Computed values

compound	space group	case	functional	remark	result	expt.
orthorhombic cupric chloride	Pbca, No. 61	-	r2SCAN	the magnetic order is undecided	net magnetic moment 0.00 μB/atom	-
Co2TaAl	Fm-3m	-	PBE	-	net magnetic moment 0.50 μB/atom	saturation moment per atom = 0.375 μB
monoclinic NiCrVO₅	C2/c, No. 15	-	r²SCAN+U	the magnetic order is undecided	largest atomic moment 2.39 μB; magnetisation 0.00 T; lead of parallel spins over the best other order -19 meV per magnetic atom	-
orthorhombic Zn₃CrS₄	I222, No. 23	-	r²SCAN+rVV10	-	density 3.99 g/cm³; energy above competing phases 120 meV/atom; cohesive energy 3.48 eV/atom	-
hexagonal Cs₃OI	P6₃/mmc, No. 194	-	r²SCAN+rVV10	-	density 4.62 g/cm³; energy above competing phases -63 meV/atom; cohesive energy 2.83 eV/atom	-
orthorhombic LaCrSe₃	Pnma, No. 62	-	r²SCAN+rVV10	-	formation energy -1.62 eV/atom	-
tetragonal Mo₅Ni₄As₄	I4/m, No. 87	no spin	PBE	-	shear modulus 59 GPa; Young's modulus 162 GPa	-
hexagonal ThPtGe	P6₃/mmc, No. 194	-	r2SCAN	-	density 12.67 g/cm³; energy above competing phases 7 meV/atom; cohesive energy 6.36 eV/atom; states at Fermi level 0.29 per eV per atom	-
tetragonal ordered MgTe₀.₂₅Se₀.₇₅	I4̄2m, No. 121	-	r²SCAN+rVV10	-	formation energy -1.33 eV/atom	-
PbLuO2F	Pnma	-	r²SCAN+rVV10	-	net magnetic moment 0.00 μB/atom	-
cubic SrCo₂H₆	Fd3̄m, No. 227	-	r2SCAN	-	net magnetic moment 0.22 μB/atom	-
orthorhombic palladium(IV) fluoride	Cmmm, No. 65	-	r²SCAN+rVV10	-	volume 11.6 Å³/atom	PdF4 (Fdd2): volume = 12.57 Å³/atom (diffraction)
CrF3	I4132	-	r²SCAN+U+rVV10	-	density 2.52 g/cm³; energy above competing phases 134 meV/atom	CrF3 (R-3c): density = 3.8 g/cm³ (288 to 298 K)
rhombohedral Cs₂Pb₂O₃	R3̄m, No. 166	-	HSE06	-	calculated least direct gap 1.97 eV	-
rhombohedral ordered Ca₃W₀.₅Mo₀.₅O₆	R3̄, No. 148	-	r2SCAN	-	formation energy -3.00 eV/atom	-
tetragonal Mn₃Pd₂F₁₀	P4̄2₁m, No. 113	-	r²SCAN+U	-	largest atomic moment 4.27 μB; magnetisation 0.00 T; lead of parallel spins over the best other order -6 meV per magnetic atom	-
tetragonal magnesium difluoride	I4₁/amd, No. 141	-	HSE06	-	net magnetic moment 0.00 μB/atom	-
orthorhombic PbLu₂O₄	Cmcm, No. 63	-	HSE06	-	calculated band gap 3.59 eV	-
rhombohedral SrBeSi₂N₄	R3, No. 146	-	r2SCAN	-	formation energy -1.40 eV/atom	-
scacchite (manganese dichloride)	R3̄m, No. 166	-	r²SCAN+U+rVV10 fit to orders, mean field	-	mean-field Néel temperature by the fit to orders 13 K	-
rhombohedral Tl₃SbS₃	R3m, No. 160	-	r²SCAN with spin-orbit coupling	-	spin splitting at the valence edge in r2SCAN 0.000 meV; Rashba coefficient of the valence edge in r2SCAN 0.02 eV Å; spin splitting at the conduction edge in r2SCAN 496 meV; valley splitting of the valence edge in r2SCAN 0.000 meV	-
tetragonal sodium manganese(III) oxide	I4₁/amd, No. 141	-	HSE06	-	volume 10.6 Å³/atom	NaMnO2 (C2/m): volume = 10.70 Å³/atom (diffraction)
TlCuTe	Pnma	-	r²SCAN+rVV10	-	shear modulus 21 GPa; Young's modulus 56 GPa	-
tetragonal divanadium hydride	P4₂/mnm, No. 136	-	r2SCAN	-	calculated band gap 0.00 eV	VH0.5 (alloy): band gap = 0 eV (a metal, no gap)
triclinic LiMn₂F₆	P1, No. 1	-	r²SCAN+U	-	volume 12.1 Å³/atom	-
Ba3Ti2O7	Fmm2	-	r2SCAN	-	density 5.96 g/cm³; energy above competing phases 5 meV/atom; cohesive energy 6.28 eV/atom	-
γ-CuBr	F-43m	-	r2SCAN	-	volume 22.6 Å³/atom	volume = 23.03 Å³/atom (diffraction)
GdRu4Sn3	Im-3m	-	r2SCAN	-	density 11.13 g/cm³; energy above competing phases 68 meV/atom; cohesive energy 5.12 eV/atom; states at Fermi level 0.25 per eV per atom	-
monoclinic AgAl₃Te₅	Cc, No. 9	no spin	r2SCAN	-	formation energy -0.51 eV/atom	-
kesterite Cu2ZnGeS4	I-4	-	r2SCAN	-	volume 18.5 Å³/atom	-
CoPa2O6	I4/mmm	-	r²SCAN+U	-	largest atomic moment 2.70 μB; magnetisation 0.00 T; lead of parallel spins over the best other order -2.5 meV per magnetic atom	-
trigonal Sr₃P₂S₈	P3̄m1, No. 164	-	r²SCAN+rVV10	-	net magnetic moment 0.00 μB/atom	-